Calculated properties

Compound & Symmetry & Functional & Atomic volume [Å³ per atom] & experiment \\
\hline
LaO2 & Amm2 & GGA-PBEsol & 15.1 & - \\
Mo8NbW & P-1 & PET-OMat-S (machine-learned potential) & 16.0 & - \\
W2Ga & Fmmm & HSE06 hybrid DFT & 15.4 & - \\
Mo2CSi & Pmm2, No. 25 & r2SCAN meta-GGA & 12.8 & - \\
wurtzite BAs & - & PET-OMat-S (machine-learned potential) & 14.0 & BAs (F-43m): volume = 13.63 Å³/atom (diffraction) \\
AgAuMgSr & R3m, No. 160 & LAK & 26.6 & - \\
In2GaZnAu4La2 & C222, No. 21 & HSE06 hybrid DFT & 22.7 & - \\
ScY3C2 & R-3m, No. 166 & GGA-PBEsol & 21.1 & - \\